Within PBEsol, Cu2NCl in P-6m2 is found to have a N(E) within ~0.4 eV of EF of 0.772 states/eV per atom, a spin polarisation in the vicinity of the Fermi level of 6.51 % and a maximum atom-resolved spin moment of 0.480 μB.
Within PBEsol, Ti5Co6Ni in Immm (at 3 GPa) is found to have a N(E) within ~0.4 eV of EF of 0.795 states/eV per atom.
Within r2SCAN, Ba4NiAgO8 in Cmmm (-2% uniaxial strain along [100]) is found to have a N(E) within ~0.4 eV of EF of 0.608 states/eV per atom, a spin polarisation in the vicinity of the Fermi level of -25.28 %, a maximum atom-resolved spin moment of 0.249 μB, a ΔE vs. the undeformed cell of 2.342 meV/atom and an applied uniaxial stress (σ > 0 for tension) of -2.640 GPa.
Within PBEsol, CrGaAl2 in I4/mmm is found to have a N(E) within ~0.4 eV of EF of 0.363 states/eV per atom and a maximum atom-resolved spin moment of 1.631 μB.
Te3As4 in R-3m (+1.5% uniaxial strain along [0001]) was studied in BEEF-vdW (remark: doubtful: the k-mesh, or the interpolation on it, may be too coarse), where its N(E) within ~0.4 eV of EF equals 0.201 states/eV per atom.
Within mBEEF, W2NiPt in I4/mmm is found to have a N(E) within ~0.4 eV of EF of 0.802 states/eV per atom.
ordered Ti2InSn2.5Ge0.5 in Cm was studied in TM, where its N(E) within ~0.4 eV of EF equals 0.484 states/eV per atom.
C6H12AgN2O8 in P-1 (-2.4% biaxial strain in the (001) plane) was studied in rVV10, where its N(E) within ~0.4 eV of EF equals 0.098 states/eV per atom, its ΔE vs. the undeformed cell equals 1.065 meV/atom and its average in-plane stress (tensile positive) equals -0.754 GPa.
Within r2SCAN, L12 YTl3 (on the lattice of UTl3) is found to have a N(E) within ~0.4 eV of EF of 0.511 states/eV per atom and a maximum phonon frequency at Γ (simulation cell) of 128.6 1/cm.
Within AM05, Co6Mg3Al2Si in Immm is found to have a N(E) within ~0.4 eV of EF of 0.695 states/eV per atom.
CrN in I4/mmm was studied in r2SCAN+SOC, where its N(E) within ~0.4 eV of EF equals 0.142 states/eV per atom, its maximum atom-resolved spin moment equals 2.649 μB and its maximum absolute site-resolved orbital moment m_orb equals 0.023 μB. As measured, CrN (NaCl type) has an ordered moment of 2.4 μB (for Cr, low temperature, neutron diffraction).
Within AM05, VCd12 in Im-3 is found to have a N(E) within ~0.4 eV of EF of 0.492 states/eV per atom, a spin polarisation in the vicinity of the Fermi level of 16.60 % and a maximum atom-resolved spin moment of 2.579 μB.
Within PBEsol, Zr4HfTaMo2C8 in C2/m (-2% biaxial strain in the (001) plane) is found to have a N(E) within ~0.4 eV of EF of 0.320 states/eV per atom, a ΔE vs. the undeformed cell of 17.05 meV/atom and an average in-plane stress (tensile positive) of -11.88 GPa.
La2SbTe in Fd-3m was studied in PBEsol, where its N(E) within ~0.4 eV of EF equals 0.462 states/eV per atom.
Within MS0, Al8SiCN4S2 in Amm2 (-1.5% uniaxial strain along [100]) is found to have a N(E) within ~0.4 eV of EF of 0.111 states/eV per atom.
Within SOGGA, ZrNbZn6 in Amm2 is found to have a N(E) within ~0.4 eV of EF of 0.518 states/eV per atom.
Y2Mo2O7 in Fd-3m (+2% biaxial strain in the (001) plane, other dimensions held) was studied in r2SCAN, where its N(E) within ~0.4 eV of EF equals 0.229 states/eV per atom, its spin polarisation in the vicinity of the Fermi level equals 99.99 %, its maximum atom-resolved spin moment equals 1.776 μB, its ΔE vs. the undeformed cell equals 13.06 meV/atom and its average in-plane stress (tensile positive) equals 8.561 GPa.
Within r2SCAN+rVV10, Ti2RuNi2Si5 in I4mm (I4mm order with 69% unlike pairs) is found to have a N(E) within ~0.4 eV of EF of 0.447 states/eV per atom and an energy relative to the ordered P4/mmm structure of 9.121 meV/atom.
PtPd3Fe4 in I4/mmm (spins alternating (001) planes) was studied in PBEsol, where its N(E) within ~0.4 eV of EF equals 0.995 states/eV per atom, its maximum atom-resolved spin moment equals 2.887 μB and its ΔE relative to the FM-initialized calculation equals 51.30 meV per Fe atom.
Au2InSb in P-1 was studied in TM, where its N(E) within ~0.4 eV of EF equals 0.410 states/eV per atom.
MnB2 in P6/mmm was studied in LDA, where its N(E) within ~0.4 eV of EF equals 0.318 states/eV per atom and its maximum atom-resolved spin moment equals 1.998 μB. Experimentally, MnB2 (P6/mmm) has an ordered moment of 2.6 μB (powder, for Mn, neutron diffraction).
Within HISS, Ir2CoRuSi2 in P3m1 is found to have a N(E) within ~0.4 eV of EF of 0.367 states/eV per atom.
Mo4Au3O12 in Im-3 (+1% biaxial strain in the (001) plane) was studied in PBEsol, where its N(E) within ~0.4 eV of EF equals 0.316 states/eV per atom, its ΔE vs. the undeformed cell equals 3.111 meV/atom and its average in-plane stress (tensile positive) equals 4.522 GPa.
Within SCAN, Al6N2P3Sb in Pm is found to have a N(E) within ~0.4 eV of EF of 0.079 states/eV per atom.